Compound & Symmetry & System & Method & Remark & Result & experimental value \\
\hline
monoclinic strontium orthostannate & P2$_{1}$/c, no. 14 & -0.8% uniaxial strain along [010] & PBE0 & - & theoretical minimum direct band gap 4.828 eV & unstrained Sr2SnO4 (Cmce): optical gap 4.6 eV (roughly, at an unstated temperature, by optical absorption) \\
triclinic C$_{12}$H$_{12}$N$_{2}$Te$_{2}$ & P$\bar{1}$, no. 2 & at 2 GPa & LDA & - & theoretical minimum direct band gap 1.005 eV & - \\
monoclinic Ag$_{2}$HgSiSTe$_{3}$ & Cm, no. 8 & - & HSE06 & - & theoretical minimum direct band gap 1.117 eV; direction-averaged hole mass m$_{h}$ (harmonic mean) 0.257 m0 & - \\
monoclinic C$_{24}$Cl$_{16}$N$_{2}$ & P2$_{1}$/c, no. 14 & - & DD-r²SCANH & - & theoretical minimum direct band gap 3.091 eV & - \\
BaB2O4 & R3c & +2% uniaxial strain along [0001] & TASK & - & theoretical minimum direct band gap 7.513 eV & - \\
tetragonal CsRbPb$_{2}$Br$_{6}$ & P4/mmm, no. 123 & +1.2% shear strain between [110] and [001] & DD-RSH-CAM & doubtful: the k-points may have missed a band edge, or a crossing of bands & theoretical minimum direct band gap 2.933 eV & - \\
monoclinic Cu$_{4}$Al$_{2}$InBS$_{8}$ & C2, no. 5 & +1% biaxial strain in the (001) plane & DD-r²SCANH & - & theoretical minimum direct band gap 2.692 eV & - \\
AsCl5 & P21/c & - & LDA & - & theoretical minimum direct band gap 0.928 eV & - \\